Computed values

ordered In₀.₂Ga₀.₂Al₀.₆As [R3m]; r2SCAN+rVV10; cell volume per atom 23.7 Å³/atom
Tl₂HSCl [P4mm]; PET-OMat-S (machine-learned potential); cell volume per atom 27.2 Å³/atom
ordered In₀.₅AlGa₀.₅NSb [Pm]; HISS; cell volume per atom 19.2 Å³/atom
Ca₄GaSb [P4/mmm]; GGA-PBEsol; cell volume per atom 32.6 Å³/atom
Mg₂AgGaSe₄ [I4̄2m]; GGA-PBEsol; cell volume per atom 25.2 Å³/atom
KRhF₆ [R3̄], at 20 GPa; GGA-PBEsol; cell volume per atom 10.3 Å³/atom
ScSe [P-6m2]; r²SCAN; cell volume per atom 20.6 Å³/atom [experimental value: ScSe (Fm-3m): volume 20.09 Å³/atom (diffraction)]
In₂Te [Cmcm], -1% biaxial strain in the (100) plane; HSE; cell volume per atom 30.7 Å³/atom
Ta₂NbAsP₂ [Amm2], -1% uniaxial strain along [001]; MACE-MPA-0 (machine-learned potential); cell volume per atom 16.0 Å³/atom
In2Al5P3As4 [R3m], -3% uniaxial strain along [0001]; r²SCAN; cell volume per atom 22.9 Å³/atom
Cu₂Ga₂Ge [P3̄m1]; MACE-MPA-0 (machine-learned potential); cell volume per atom 16.3 Å³/atom
InAl₅P₄As₂ [P3m1]; GFN1-xTB (tight binding); cell volume per atom 22.3 Å³/atom
TaTi₃Au₂ [Amm2]; HSE; cell volume per atom 17.1 Å³/atom
NaGeP [P6₃mc]; GGA-PBEsol; cell volume per atom 21.4 Å³/atom
InGaO₃ II; SCAN+rVV10; cell volume per atom 11.5 Å³/atom [experimental value: volume 11.42 Å³/atom (diffraction)]
Pt₂Si₂SO₅ [Cm]; r2SCAN+rVV10; cell volume per atom 14.2 Å³/atom
ScAgO [P4/nmm]; HSE; cell volume per atom 16.0 Å³/atom
BaO [P6₃/m]; PET-MAD-S 1.6 (machine-learned potential); cell volume per atom 30.9 Å³/atom
Hf₂TiSe₃Te₃ [P3m1], +3% uniaxial strain along [11-20]; rVV10; cell volume per atom 28.0 Å³/atom
BeZn₂SeS₂ [P3m1]; GGA-PBEsol; cell volume per atom 18.5 Å³/atom
NaAgZnSnS₄ [I4̄]; GGA-PBEsol; cell volume per atom 23.2 Å³/atom
PtTiGeSi [Pmn2₁]; r²SCAN; cell volume per atom 16.0 Å³/atom
RhB [Immm]; r²SCAN; cell volume per atom 10.7 Å³/atom
Zr₅In [Cmmm]; GGA-PBEsol; cell volume per atom 21.9 Å³/atom